First-principles data

perovskite caesium cadmium fluoride, +2% uniaxial strain parallel to [110]
functional: r2SCAN
wavenumber of the lowest-lying optical phonon at the Brillouin zone centre (negative if imaginary): 77.10 cm^-1

CsCl-type CsBr (space group Pm-3m), at 6 GPa
functional: GW (G₀W₀@LDA)
computed band gap: 6.60 eV
experimental value: CsBr (CsCl type, Pm-3m) at ambient pressure: band gap 7.3 eV (mostly low-temperature values)

rock-salt ZnO (space group Fm-3m)
functional: r2SCAN
volume per atom: 9.8 Å^3/atom
experimental value: ZnO (P63mc): volume 11.90 Å³/atom (293 K, diffraction)

Al₄Sb₃Bi (space group P4̄m2), constrained to the Ga₄Sb₃Bi lattice
functional: PBE
B0: 47 GPa